With DFT-LDA, we obtain for La₂Pd₂PBiO₂ [P4mm] a density of states within about 0.2 eV of the Fermi level of 0.510 states/eV per atom. Calculations on CaCuBiTe3 [P21/m] with optB88-vdW (remark: doubtful) yield a hole mass (harmonic mean over directions) of 0.645 m_e. Calculations on LuPb [Cmcm] with HISS yield a lowest optical phonon at the zone centre (negative if imaginary) of 29.22 cm⁻¹. With DFT (PBEsol), we obtain for VHfTaN₃ [P-6] a volume of 11 Å³ per atom. Calculations on macedonite (lead titanium oxide) (under +3% shear between [110] and [001]) with DFT (PBEsol) (remark: doubtful: it relaxed to a cell whose proportions differ from the given one's by over 8%) yield a calculated smallest direct gap of 2.390 eV. Calculations on Sn₇C [Pm] with HSE12s yield a volume of 29 Å³ per atom. With PET-OMat-S (machine-learned potential), we obtain for Pb₂Cs₂I₃Cl₂Br [Amm2] a highest zone-centre vibration of the computed cell of 201.8 cm⁻¹. With GFN1-xTB (tight binding), we obtain for SnSi3 [P2/m] a volume of 24 Å³ per atom. Calculations on BFO (BiFeO₃) [Pm] with r2SCAN meta-GGA (remark: not the ground state) yield a volume of 14 Å³ per atom. Experimentally, BiFeO3 (R3c) has a volume of 12.46 Å³/atom (298 K, diffraction). Calculations on Nb₂ZrSi₂ [P4/mbm] with r2SCAN meta-GGA yield a volume of 17 Å³ per atom. With HSE06 hybrid DFT, we obtain for Sn3Si3N8 [R-3m] a density of 6.242 g/cm³, a mean distance to the nearest neighbour of 1.948 Å, a lattice constant a of 5.873 Å, a lattice constant c of 14.76 Å and a mean distance from the Sn site to its first shell of neighbours of 2.069 Å. Calculations on Al₂GaN₃ [Cmc2₁] (fixed InAl₂N₃ cell) with G0W0+BSE yield a refractive index at 589 nm with excitons of 2.270. Measurements on Al2GaN3 (alloy, P63mc) find a refractive index of 2.211 (film, along c, prism coupling at 632.8 nm). Calculations on Mg2SiO4 [Cmc21] (at 5 GPa) with PBEsol+D3(BJ) yield a volume of 8 Å³ per atom. Measurements on Mg2SiO4 (Pnma) at ambient pressure find a volume of 10.33 Å³/atom (298 K, diffraction). Calculations on AlGa₂N₂As [P3m1] (at a pressure of 4 GPa) with DFT (PBEsol) (remark: without LO-TO splitting) yield a highest zone-center phonon frequency of 698 cm⁻¹. With MACE-MPA-0 (machine-learned potential), we obtain for SnCo₄Ag [F-43m] (remark: without LO-TO splitting) a highest zone-center phonon frequency of 267 cm⁻¹. Calculations on Mg₃BeTe₄ [Cm] with PET-OMAD-S (machine-learned potential) yield a shear modulus (Hill average) of 14.62 GPa, a Young's modulus (Hill average) of 38.96 GPa, a highest zone-centre vibration of the computed cell of 434.6 cm⁻¹, a Poisson's ratio (Hill average) of 0.333, a longitudinal speed of sound in a polycrystal of 3.786 km/s and a transverse speed of sound in a polycrystal of 1.895 km/s. With HISS, we obtain for AuAg2In [I4/mmm] a lowest optical phonon at the zone centre (negative if imaginary) of 73.98 cm⁻¹. With r2SCAN meta-GGA, we obtain for AlB2-type TiB2 [P6/mmm] (-1.2% biaxial strain in the (10-10) plane) a density of states within about 0.2 eV of the Fermi level of 0.123 states/eV per atom, an energy relative to the unstrained cell of 5.165 meV/atom and a mean in-plane stress, positive in tension of -8.300 GPa. Calculations on SnTiZrSe₆ [P3m1] (+1.5% axial strain in the [0001] direction) with LDA (VWN) yield a density of states within about 0.2 eV of the Fermi level of 0.139 states/eV per atom. Calculations on Hf₃CuN₄ [Pm-3m] with DFT (PBEsol) yield a volume of 11 Å³ per atom. Calculations on SnGeSeTe [R3m] (+3% biaxial strain in the (0001) plane, other dimensions held) with DFT-LDA yield a calculated smallest direct gap of 0.578 eV. Calculations on In2Ga2STe3 [P3m1] with r²SCAN+D3(BJ) yield a calculated band gap of 0.7 eV. Calculations on Al₃Au₅CuZr₃ [Imm2] with r2SCAN meta-GGA yield a density of 11.11 g/cm³, a mean distance to the nearest neighbour of 2.681 Å, a lattice constant a of 4.625 Å, a lattice constant b of 13.80 Å, a lattice constant c of 6.573 Å and a mean distance from the Cu site to its 14 nearest neighbours of 3.025 Å. Calculations on Sb2Te5 [Fdd2] with HSE06 hybrid DFT yield a volume of 46 Å³ per atom. With r²SCAN+SOC, we obtain for InZnAgMn [P4mm] a net magnetic moment of 0.9 μB per atom. Calculations on Ca₂BaBr₆ [P-31m] (+1.2% axial strain in the [0001] direction) with DD-RSH-CAM yield a calculated smallest direct gap of 7.658 eV. With DFT (PBEsol), we obtain for Au₂K₂RbCsP₂ [Pm] a longitudinal speed of sound in a polycrystal of 2.552 km/s, a transverse speed of sound in a polycrystal of 1.316 km/s and an elastic Debye temperature of 141.8 K. Calculations on Zr₄CB₃ [P2/m] with DFT (PBEsol) yield a bulk modulus of 184 GPa. Calculations on Ba2Ca2SiGeS8 [Pm] with DFT (PBEsol) (remark: without LO-TO splitting) yield a highest zone-center phonon frequency of 544 cm⁻¹. With rSCAN, we obtain for Ge2S3Te [P3m1] a density of states within about 0.2 eV of the Fermi level of 0.345 states/eV per atom. With evGW0@r²SCAN, we obtain for Mg₂SrAsSb [P3m1] a calculated smallest direct gap of 2.062 eV. Calculations on Al₂Hg₂Sr [I4/mmm] with HSE06 hybrid DFT (remark: without LO-TO splitting) yield a highest zone-center phonon frequency of 216 cm⁻¹.